Computed values

At the r2SCAN+D4 level, AgBiO$_{2}$ (silver bismuth oxide) in P2$_{1}$/m shows a density ρ of 8.26 g/cc and an E$_{compound}$ − E$_{competing}$ phases of 23 meV per atom. According to r2SCAN+rVV10, Ti2GeC MAX phase in P63/mmc has a magnetization M of 0.0 μB/atom. According to r2SCAN+rVV10, CsAsBr$_{4}$ in C2/m has a density ρ of 4.15 g/cc, an E$_{compound}$ − E$_{competing}$ phases of 47 meV per atom and an atomisation energy per atom of 2.65 eV/atom. According to r²SCAN, KCd$_{2}$Zn$_{2}$P$_{3}$ (potassium cadmium zinc phosphide) in R-3m has an E$_{form}$ of -0.4 eV/atom. At the r²SCAN level, Cu$_{2}$NiSnO$_{4}$ (copper nickel tin oxide) in C2/m shows a volume of 12 Å³/atom. According to r2SCAN+U ΔSCF, scaled to measurement, Sr2Hf7O16 in R-3 has an estimated position of the lowest-energy 4f–5d absorption of trivalent cerium of 3.30 eV. According to r²SCAN, NaCdGe (sodium cadmium germanide) in P2$_{1}$/c has a shear modulus of 20 GPa and a tensile modulus of 51 GPa. According to a search for surface states (r2SCAN), AlSiTe3 in P-31m has a calculated portion of the bandgap spanned by surface states of 0.01 eV, a calculated energy by which filled surface states extend into the bandgap of 0.01 eV and a calculated in-gap extent of unoccupied surface states below the bulk CBM of 0.00 eV. At the r2SCAN+U+rVV10 level, the (010) surface of sodium manganese carbonophosphate (Na$_{3}$Mn(CO$_{3}$)(PO$_{4}$)) in P2$_{1}$/m shows a γ$_{surf}$ of 0.6 J m⁻². At the HSE06 level, wolframite InTaO4 in P2/c shows a calculated E$_{g}$ (direct) of 5.53 eV and a calculated E$_{g}$ (with SOC) of 5.35 eV. At the r2SCAN+rVV10 level, Mg$_{2}$BiN (magnesium bismuth nitride) in R-3m shows a density ρ of 6.48 g/cc, an E$_{compound}$ − E$_{competing}$ phases of 23 meV per atom, an atomisation energy per atom of 3.40 eV/atom and a density of states at the Fermi level of 0.10 per eV per atom. According to r2SCAN+rVV10, interstitial Al in HgCdTe2 in P-4m2 (remark: may include the filling of a band) has an interstitial aluminum binding energy of -2.10 eV and an intercalation voltage for one added Al atom of -0.70 V. According to r²SCAN, the (10-17) surface of LaGdO$_{2}$ (lanthanum gadolinium oxide) in R-3m has a γ$_{surf}$ of 1.1 J m⁻². According to r²SCAN, the Zr-Co-Ga compound ZrCo$_{4}$Ga$_{3}$ in P4/mmm has a site magnetic moment (max.) of 1.04 μ_B, a J$_{s}$ of 0.00 T, a magnitude of the spin polarisation P at the Fermi energy of 0.00 % and a ferromagnetic stabilization energy relative to the lowest competing magnetic order of -48 meV per magnetic atom. According to r²SCAN, In$_{2}$CdGeAs$_{4}$ (102) in I-42m has a valence band maximum below the vacuum level of 5.1 eV. At the HSE06+D3 level, WSe2 in P63/mmc shows a volume of 19 Å³/atom. Experiment gives WSe2 (P63/mmc) a volume of 20.15 Å³/atom (diffraction). At the r²SCAN level, the (01-15) surface of Hf-Co-Ga compound Hf$_{3}$Co$_{8}$Ga in R-3m shows a γ$_{surf}$ of 2.3 J m⁻². At the r²SCAN level, the Mn-Fe compound MnFe in Pmma shows an E$_{form}$ of 0.1 eV/atom. According to optB86b-vdW, BiInSe$_{3}$ (bismuth indium selenide) in R-3m has a density ρ of 6.83 g/cc and an E$_{compound}$ − E$_{competing}$ phases of 0 meV per atom. According to r2SCAN+rVV10, Cs2Zr(BO3)2 in R-3m has a volume of 15 Å³/atom. At the r²SCAN level, the Fe-Co compound Fe$_{2}$Co$_{5}$ in C2/m shows a density ρ of 8.61 g/cc, an E$_{compound}$ − E$_{competing}$ phases of 10 meV per atom, an atomisation energy per atom of 4.81 eV/atom and a density of states at the Fermi level of 0.70 per eV per atom. According to r2SCAN+D4, ZnN$_{2}$H$_{4}$Te in P2$_{1}$ has an E$_{form}$ of -0.2 eV/atom. According to r²SCAN, the (121) surface of Mg-Pd-Pt compound Mg$_{8}$PdPt$_{2}$ in Immm has a vacuum work function of 3.5 eV. According to HSE06, Zn2As2O7 in C2/c has a calculated E$_{g}$ (direct) of 4.32 eV and a calculated E$_{g}$ (with SOC) of 4.20 eV. According to r²SCAN, the (103) surface of LaFe2Ge2 in I4/mmm has a vacuum work function of 3.8 eV. According to HSE06, RbGdHgS$_{3}$ (rubidium gadolinium mercury sulfide) in Cmcm has a calculated electronic band gap of 2.9 eV. According to r²SCAN, Fe$_{3}$Ni$_{20}$B$_{6}$ (iron nickel boride) in Fm-3m has a site magnetic moment (max.) of 3.38 μ_B, a J$_{s}$ of 0.61 T, a magnitude of the spin polarisation P at the Fermi energy of 16 % and a ferromagnetic stabilization energy relative to the lowest competing magnetic order of 17 meV per magnetic atom. According to r²SCAN, the (11-23) surface of Sc17HfB36 in R-3m has a γ$_{surf}$ of 2.9 J m⁻². At the r2SCAN+U level, spinel magnesium chromite (310) (remark: may be polar) shows a γ$_{surf}$ of 2.1 J m⁻². According to HSE06, Sm2SnI2 in R-3m (remark: 4f levels left out) has a calculated electronic band gap of 0.2 eV. At the r²SCAN level, the (010) surface of potassium strontium orthovanadate (KSrVO$_{4}$) in Pnma shows a γ$_{surf}$ of 0.7 J m⁻². At the HSE06 level, La$_{8}$BiSc$_{7}$O$_{24}$ (lanthanum bismuth scandium oxide) in P-1 shows an E$_{form}$ of -3.5 eV/atom.